With HSE06, we obtain for Ag2InSbSe4 (space group Aem2) a cell volume per atom of 29 A^3/atom.
Calculations on VPd intermetallic (space group Pnma) with SevenNet-l3i5 (machine-learned potential) yield a cell volume per atom of 14 A^3/atom.
Calculations on Ba2CaMgGe2 (space group Pmc21) with PBEsol yield a cell volume per atom of 30 A^3/atom.
Calculations on potassium calcium bismuth iodide (KCaBiI6) (space group P312) with r²SCAN yield a cell volume per atom of 47 A^3/atom.
Calculations on potassium thallium bromide (K2TlBr3) (space group Immm) with HSE06 yield a cell volume per atom of 38 A^3/atom.
Calculations on Mg2PtS4 (space group Imma) with PBEsol yield a cell volume per atom of 20 A^3/atom.
With r²SCAN, we obtain for antifluorite Mg2Ge (space group Fm-3m) a cell volume per atom of 22 A^3/atom.
Experiment gives KTaO3 (Pm-3m) a volume of 12.69 Å³/atom (298 K, diffraction). With r²SCAN+SOC, we obtain for potassium tantalum oxide (KTaO3) (space group R-3) a cell volume per atom of 15 A^3/atom.
With r²SCAN, we obtain for manganese cobalt lead antimonide (Mn4Co8Pb3Sb) (space group Pm-3m) a cell volume per atom of 14 A^3/atom.
With PBEsol, we obtain for Ni2AuCuSn4 (space group P-3m1) a cell volume per atom of 18 A^3/atom.
Experimentally, MgS (Fm-3m) has a volume of 17.61 Å³/atom (diffraction). With LDA, we obtain for magnesium sulfide (MgS) (space group P42/mnm) a cell volume per atom of 23 A^3/atom.
With PET-OMat-S+D3(BJ) (machine-learned potential), we obtain for Bi4S5Se (space group C2/m) a cell volume per atom of 27 A^3/atom.
With PBEsol, we obtain for magnesium cadmium zinc selenide (Mg2CdZnSe4) (space group Cm) a cell volume per atom of 26 A^3/atom.
Calculations on BrC2CsN2Pd (space group I4/mmm) with PBEsol yield a cell volume per atom of 25 A^3/atom.
Calculations on GeRu2SiZr (space group I4mm) with LAK yield a cell volume per atom of 17 A^3/atom.
Calculations on LuF3 (space group Pm-3m) with optB88-vdW yield a cell volume per atom of 20 A^3/atom.
In the lab, TiTe (P63/mmc) shows a volume of 20.34 Å³/atom (diffraction). Calculations on TiTe (space group Pnma) with PBEsol yield a cell volume per atom of 21 A^3/atom.
With r²SCAN, we obtain for GeNi3RuSi (space group Pm) a cell volume per atom of 12 A^3/atom.
Calculations on As4In5P (space group Imm2) with PET-MAD-S 1.6 (machine-learned potential) yield a cell volume per atom of 28 A^3/atom.
With PBEsol, we obtain for Co2Cu2GaInTi2 (space group P-4m2) a cell volume per atom of 13 A^3/atom.
Calculations on BaCaO12Sr2Ti2Zr2 (space group R3m) with r²SCAN yield a cell volume per atom of 13 A^3/atom.
Calculations on rock-salt BaO (space group Fm-3m) with SevenNet-0 (machine-learned potential) yield a cell volume per atom of 22 A^3/atom.
With rev-vdW-DF2, we obtain for titanium tantalum niobium telluride (Ti2TaNbTe2) (space group P4mm) a cell volume per atom of 21 A^3/atom.
With HSE06, we obtain for NaLiTiTeO6 (space group R3) a cell volume per atom of 12 A^3/atom.
Calculations on Mn3Fe2Ge3 (space group P63/mcm) with MACE-MPA-0 (machine-learned potential) yield a cell volume per atom of 13 A^3/atom.
With MACE-MPA-0 (machine-learned potential), we obtain for BaO3Sb (space group C2/m) a cell volume per atom of 16 A^3/atom.
Calculations on vanadium telluride (V2Te3) (space group R-3) with r²SCAN (remark: not the ground state) yield a cell volume per atom of 25 A^3/atom.
With PBEsol, we obtain for Ag2TeSeS (space group Cm) a cell volume per atom of 24 A^3/atom.
Calculations on Cu2Al3 (space group C2/m) with EAM (force field) yield a cell volume per atom of 15 A^3/atom.
Measurements on WSi2 (I4/mmm) find a volume of 13.48 Å³/atom (diffraction). With PET-OMAD-S (machine-learned potential), we obtain for WSi2 (space group Cmcm) a cell volume per atom of 14 A^3/atom.
With MACE-MPA-0 (machine-learned potential), we obtain for CsNaCd2Sb2 (space group P-3m1) a cell volume per atom of 33 A^3/atom.
Calculations on Ge2SiSnZr4 (space group Cm) with PBEsol yield a cell volume per atom of 19 A^3/atom.